DFT results

Task: estimate the PBE result for CGe7 (space group P3m1, trigonal) (remark: without LO-TO splitting).
Answer: ω_max(Γ) 582 cm⁻¹

Q: What does MACE-MPA-0 (machine-learned potential) give for Al3As2Sb (space group Imm2, orthorhombic) (-1% uniaxial strain along [010]) (remark: without LO-TO splitting)?
A: The ω_max(Γ) is 328 cm⁻¹.

Task: estimate the PET-OMat-S (machine-learned potential) result for Ga3In4N7 (space group R3m, rhombohedral).
Answer: lowest optical phonon frequency at Γ (imaginary shown as negative) 43.72 cm⁻¹

Task: estimate the PET-OMAD-S (machine-learned potential) result for AuBi2Ga (space group P4/mmm, tetragonal).
Answer: bulk modulus 71 GPa

Q: What does PBE give for LiNPb (space group P4_2/mmc, tetragonal) (at 1.5 GPa) (remark: without LO-TO splitting)?
A: The ω_max(Γ) is 749 cm⁻¹.

Task: estimate the PBE result for C2HfW (space group P-6m2, hexagonal).
Answer: ΔHf -0.3 eV per atom

Task: estimate the PBEsol result for Li2RhGa (space group F-43m) (+3% biaxial strain in the (001) plane, other dimensions held).
Answer: electronic density of states near the Fermi level (within about 0.2 eV) 0.345 states/eV per atom, average band velocity magnitude at EF 7.439 10⁵ m/s and average of the two in-plane principal stresses (tension taken as positive) 5.181 GPa

Task: estimate the PBEsol result for As4In5P (space group Cm, monoclinic) (-4.5% biaxial strain in the (001) plane, other dimensions held) (remark: doubtful: the gap is so narrow that the bands may be crossed or inverted).
Answer: computed direct gap Eg,dir 0.127 eV

Task: estimate the PET-MAD-S 1.6+D3(BJ) (machine-learned potential) result for zirconium titanate (space group Cmmm, orthorhombic) (+0.75% uniaxial strain along [001]).
Answer: lowest optical phonon frequency at Γ (imaginary shown as negative) -204.1 cm⁻¹

Task: estimate the HSE06@PBE result for a 2D form of Al2SSe (+3% biaxial strain in its plane).
Answer: computed direct gap Eg,dir 3.437 eV

Q: What does PBEsol give for ScMn6Sn3Si3 (space group P-6m2)?
A: The net magnetization is 0.9 Bohr magnetons per atom.

Task: estimate the PBE result for ferroelectric sodium nitrite (+2% uniaxial strain along [010], other dimensions held).
Answer: me* 3.25 m_0

Q: What does MACE-MPA-0+D3(BJ) (machine-learned potential) give for HfO3Zn (space group R3c, rhombohedral) (remark: without LO-TO splitting)?
A: The ω_max(Γ) is 747 cm⁻¹.

Q: What does PET-OMat-S (machine-learned potential) give for Cu3Au-type Ir3Ta?
A: The V/N is 15 Å3/atom.
In the lab, Ir3Ta (Pm-3m) shows a volume of 14.70 Å³/atom (diffraction).

Q: What does SevenNet-l3i5 (machine-learned potential) give for ClNi3PSb2 (space group C2, monoclinic) (-2% uniaxial strain along [001])?
A: The V/N is 17 Å3/atom.

Q: What does PBE give for Al2AsP (space group R3m, rhombohedral)?
A: The harmonic mean of the directional hole effective masses is 0.285 m_0.